Computed values

Calculations on Ag2In [#15] with PET-OMat-S (machine-learned potential) yield a volume of 19.6 Å³ per atom.
Calculations on SrPd7 [Fm-3m] with HSE12 yield a volume of 16.5 Å³ per atom.
Calculations on Pd7In [I4/mmm] with GFN1-xTB (tight binding) yield a volume of 15.9 Å³ per atom.
Calculations on MnCo2Ga3 [#123] with PBEsol yield a volume of 11.9 Å³ per atom.
Calculations on titanium aluminide (TiAl) [#194] with MS-B86bl yield a volume of 16.8 Å³ per atom.
Measurements on unstrained CdIn2O4 (Fd-3m) find a volume of 13.75 Å³/atom (diffraction). With HSE06, we obtain for cubic spinel cadmium indate (biaxially strained by +2.4% in the (111) plane) a volume of 14.2 Å³ per atom.
Calculations on AlBAs2 [#115] (biaxially strained by +1% in the (001) plane) with PBEsol yield a volume of 18.3 Å³ per atom.
With LDA, we obtain for hexagonal GeSb4Te7 [P-3m1] (+1.5% uniaxial strain along [11-20]) a volume of 30.5 Å³ per atom.
With PET-MAD-S 1.6+D3(BJ) (machine-learned potential), we obtain for Be2PN3 [Cmc21] (at 10 GPa) a volume of 7.4 Å³ per atom.
With optB88-vdW, we obtain for TaCdI4 [C2/m] (remark: doubtful: the cells may be in different spin or electronic states, so their differences needn't come from the stated change) a volume of 35.0 Å³ per atom.
With PBEsol, we obtain for WMo5N3 [#156] a volume of 11.8 Å³ per atom.
Experimentally, unstrained SiO2 (C2221) has a volume of 15.08 Å³/atom (diffraction). Calculations on orthorhombic tridymite (silica) [#20] (biaxially strained by +2% in the (100) plane) with PET-OMAD-S+D3(BJ) (machine-learned potential) yield a volume of 15.1 Å³ per atom.
With MACE-MPA-0 (machine-learned potential), we obtain for Hg2Mn2S3Te [Pm] a volume of 25.0 Å³ per atom.
With PET-OMat-S (machine-learned potential), we obtain for Nb6MoPt [Pm-3] a volume of 17.8 Å³ per atom.
Calculations on AgSn2Bi3 [#9] with r2SCAN yield a volume of 37.4 Å³ per atom.
Calculations on Ti3S2Se4 [P3m1] (-0.5% biaxial strain in the (0001) plane) with BEEF-vdW yield a volume of 22.8 Å³ per atom.